[r²SCAN+rVV10] TlAl₅Cr₂O₁₂ [R-3, rhombohedral]: formation energy = -2.80 eV per atom
[diffusion Monte Carlo on cohesion (with LDA's fixed nodes)] lanthanum beryllate [C2/c, monoclinic]: cohesive energy by diffusion Monte Carlo = 6.73 eV per atom
[r²SCAN+rVV10] cubic vacancy-ordered double perovskite rubidium hexaiodotellurate: volume = 43.1 Å³ per atom
[r²SCAN+U] molybdenum tetrafluoride [Cmmm, orthorhombic]: energy above competing phases = 80 meV/atom
[r²SCAN+rVV10] CsLiInCl₅ [P4/nmm, tetragonal]: net magnetic moment = 0.00 μB per atom
[r²SCAN+U+rVV10] CsFe₂OCl₅ [P4/mmm, tetragonal]: volume = 23.2 Å³ per atom
[r²SCAN+rVV10] Tl₂MgSc₄S₈ [P2/m, monoclinic]: formation energy = -1.81 eV per atom
[DFT (r2SCAN)] V₅N₄ [I4/m, tetragonal]: shear modulus = 143 GPa, Young's modulus = 354 GPa
[DFT (r2SCAN)] Be₂NiS₃ [P4₂/mmc, tetragonal]: density = 3.22 g/cm³, energy above competing phases = 54 meV/atom, cohesive energy = 4.44 eV/atom
[r²SCAN+rVV10] K₂CrTe₂ [C2/m, monoclinic]: largest atomic moment = 3.67 μB, magnetisation = 0.26 T, size of the spin polarisation at Fermi level = 100 %, lead of parallel spins over the best other order = 7 meV per magnetic atom
[r²SCAN+U] Co2TcO4 [Imma]: volume = 11.2 Å³ per atom
[DFT (PBE)] YMoC₂ [Pnma, orthorhombic]: volume = 13.0 Å³ per atom
[DFT (r2SCAN)] HfCrSi [Pnma, orthorhombic]: net magnetic moment = 0.00 μB per atom
[r²SCAN+U] PbV₃O₆(PO₄) [P1, triclinic] (remark: the magnetic order is undecided): largest atomic moment = 0.79 μB, magnetisation = 0.11 T
[DFT (PBE)] Li₅OBr₃ [P4/mmm, tetragonal]: volume = 17.2 Å³ per atom
[HSEsol] KMo₃S₃ [P6₃/m, hexagonal]: volume = 20.8 Å³ per atom
[DFT (PBE)] YBeBN [P4/nmm, tetragonal]: density = 4.65 g/cm³, energy above competing phases = 102 meV/atom, cohesive energy = 5.77 eV/atom, states at Fermi level = 0.20 per eV per atom
[r²SCAN0] CsClO3 [R3m]: volume = 19.4 Å³ per atom [observed: volume 19.67 Å³/atom (298 K, diffraction)]
[DFT (r2SCAN)] LaZnSn [P-6m2, hexagonal]: volume = 26.4 Å³ per atom
[r²SCAN+U] Mo₂ClF₅ [I4₁md, tetragonal]: density = 2.99 g/cm³, energy above competing phases = 40 meV/atom
[DFT (PBEsol)] Ta₂Cr₃Fe [R-3m, rhombohedral]: formation energy = -0.13 eV per atom
[the learned potential PET-MAD, at its own relaxed structure and not DFT's] LuPd5Te2 [I4/mmm]: volume in a learned potential, at its own relaxed structure = 20.13 Å³ per atom, formation energy in a learned potential, at its own relaxed structures = -0.537 eV per atom, energy above rivals in a learned potential, at its own relaxed structures = 162 meV per atom
[DFT (r2SCAN)] LiV₄O₅ [P-1, triclinic]: volume = 9.3 Å³ per atom
[the study of doping limits (r²SCAN, against HSE06's band edges)] geikielite (magnesium metatitanate) [R-3, rhombohedral]: p-type doping limit above the valence-band top = 2.11 eV, n-type doping limit below the conduction-band bottom = 0.26 eV
[DFT (r2SCAN)] UNpSe5 [P42mc]: net magnetic moment = 0.82 μB per atom
[r²SCAN+rVV10] HfTeS [Cm]: formation energy = -1.37 eV per atom
[DFT (PBEsol)] EuHO [P4/nmm, tetragonal]: energy to lift an f electron into the empty bands, in the Hubbard-I limit = 7.8 eV
[r²SCAN+rVV10] AuAlS₂ [P3₂21, trigonal]: volume = 20.5 Å³ per atom
[DFT (r2SCAN)] ThN2 [C2/c]: density = 10.05 g/cm³, energy above competing phases = 146 meV/atom, cohesive energy = 6.46 eV/atom
[a learned potential, harmonic, on a structure that the potential relaxed and DFT didn't] K₄SeS₂ [R-3m, rhombohedral]: lowest optical phonon at Γ (negative if imaginary) by a learned potential = 11 cm⁻¹, highest phonon at Γ without the LO shift by a learned potential = 248 cm⁻¹, lowest phonon among the waves that double the cell (negative if imaginary) by a learned potential = -71 cm⁻¹, most imaginary phonon (negative, or 0 if there is none) by a learned potential = -71 cm⁻¹, top of the phonon spectrum by a learned potential = 263 cm⁻¹
[DFT (r2SCAN)] CoNi₂CuAl₂ [P-3m1, trigonal]: formation energy = -0.41 eV per atom
[DFT (PBE)] calcite-type vanadium borate: states at Fermi level = 0.39 per eV per atom